Simulation summary

Cu2 Na1 Te4 Ti2 (R3m) by r²SCAN -> density 5.75 g/cm³, energy above competing phases 170 meV/atom, cohesive energy 3.58 eV/atom, states at Fermi level 0.30 per eV per atom
Al1 K1 S2 (I4/mcm) by r2SCAN+rVV10 -> formation energy -1.49 eV/atom
Ba8 O24 Pd1 Te5 (R3m) by r²SCAN -> net magnetic moment 0.00 μB/atom
Au1 Ga1 Te2 (I-42d) by HSE -> calculated band gap 0.20 eV
LiTaPt2 (Cm) by r²SCAN -> net magnetic moment 0.00 μB/atom
KFeNiAs2 (I-4m2) by r²SCAN -> largest atomic moment 2.56 μB, magnetisation 0.00 T, size of the spin polarisation at Fermi level 0.0 %, lead of parallel spins over the best other order -134 meV per magnetic atom
Nd2 Se1 Si1 (I41/amd) by r2SCAN+rVV10 (remark: 4f levels left out) -> calculated band gap 0.00 eV
La1 Mn1 O6 Os1 (P312) by PBE with spin-orbit coupling in second variation -> anisotropy constant K in PBE 30.12 MJ/m³, anisotropy energy per magnetic atom in PBE 10.99 meV, orbital moment of the most magnetic atom in PBE -0.018 μB
strontium carbonate (P41212) by r²SCAN -> volume 12.9 Å³/atom; vs measured: SrCO3 (Pnma): volume 12.84 Å³/atom (diffraction)
Cu2MgGeSe4 (Pmn21) by r²SCAN -> density 4.95 g/cm³, energy above competing phases 20 meV/atom, cohesive energy 3.51 eV/atom
Mg3B4O9 (C2/c), compare: mixture by PBEsol against the same mixture -> energy in PBEsol above the mixture of its competing phases 55 meV per atom
LaOI (P4/nmm) by vdW-DF3-opt2 -> volume 25.9 Å³/atom; vs measured: volume 26.12 Å³/atom (diffraction)